Computed values

| Formula | Space group | Case | Method | Remark | Result | observed |
|---|---|---|---|---|---|---|
| Mn$_4$N$_3$ | I4/mmm | Sn substituting for Mn (5-fold site), 1 in 20 | PBEsol | - | D(E) averaged from about 0.4 eV below to about 0.4 eV above E$_F$ 0.587 states/eV per atom; spin polarization P close to the Fermi level 20.58 %; total spin magnetic moment of the cell 0.254 μ_B; maximum atom-resolved spin moment 2.635 μ_B | - |
| Zr5Te2S2 | C2/m | - | PBEsol | - | ΔE$_f$ -1.2 eV per atom | - |
| Sc3HfPd4 | R-3m | Zr substituting for Hf, 1 in 4 | PET-MAD-S 1.6 (machine-learned potential) | - | energy of substitution 0.1 eV | - |
| AuCa$_8$Pt$_5$ | I-4 | neutral Pt vacancy (site 1 of 2), 28-atom cell | r2SCAN+SOC | - | D(E) averaged from about 0.4 eV below to about 0.4 eV above E$_F$ 0.432 states/eV per atom | - |
| Al$_3$As$_2$InSb$_2$(11-20) surface | P3m1 | 4.2 Å film | HSE03 | doubtful: it includes the strain energy of another functional's geometry | surface energy σ 0.4 J/m^2 | - |
| SeSn(110) surface | I4/mmm | 9.1 Å film | r2SCAN | - | ⟨d$_{NN}$⟩ 2.686 angstrom; height difference between the highest and lowest nuclei in the film 5.829 angstrom; minimum nearest-neighbour distance 2.625 angstrom | - |
| GaAl4As2Sb3 | I-4m2 | (100) surface, 6.3 Å film | HSE06 | - | VBM depth below vacuum 5.2 eV | - |
| Co$_3$Mn$_4$Ni | I4/mmm | - | HSE12 | - | net spin moment 2.5 μ_B/atom | - |
| orthorhombic CoEuO$_3$(001) surface | - | 10.5 Å film | r2SCAN | doubtful: the cells may be in different spin or electronic states, so their differences needn't come from the stated change | surface energy σ 1.3 J/m^2 | - |
| Co$_3$Fe$_2$Mn(010) surface | Cmmm | 12.0 Å film | r2SCAN | - | net spin moment 2.5 μ_B/atom | - |
| NaO | P-6m2 | - | MACE-MPA-0+D3(BJ) (machine-learned potential) | - | volume 13 Å3/atom | NaO (P-62m): volume = 12.40 Å³/atom (diffraction) |
| LaAsO4 | I41/a | Sn substituting for As, 1 in 4 | r2SCANh | - | calculated widest DOS gap near the Fermi level E$_F$ 4.924 eV; calculated energy of the lowest unoccupied state relative to the highest occupied state 0.000 eV; total spin magnetic moment of the cell 1 μ_B; maximum atom-resolved spin moment 0.164 μ_B | - |
| InMg$_2$NbRh$_4$ | P4/mmm | Al substituting for In, 1 in 4 | r2SCAN+SOC | doubtful: it includes the strain energy of another functional's geometry | energy of substitution -0.9 eV | - |
| cubic CaSiO3 perovskite | Pm-3m | Pb substituting for Si, 1 in 8 | DD-PBE0 | - | calculated widest DOS gap near the Fermi level E$_F$ 5.157 eV; calculated energy of the lowest unoccupied state relative to the highest occupied state 5.157 eV | - |
| YbB2 | P6/mmm | neutral Yb vacancy, 54-atom cell | PBEsol | doubtful: the average over energy may be far from the value at the Fermi level itself, and can even change the other way | D(E) averaged from about 0.4 eV below to about 0.4 eV above E$_F$ 2.845 states/eV per atom | - |
| TaVMn2Ir2Al2 | P-4m2 | neutral Mn-on-V antisite, 32-atom cell | r2SCAN | doubtful | D(E) averaged from about 0.4 eV below to about 0.4 eV above E$_F$ 0.189 states/eV per atom; spin polarization P close to the Fermi level 56.62 %; total spin magnetic moment of the cell 1.98 μ_B; maximum atom-resolved spin moment 3.338 μ_B | - |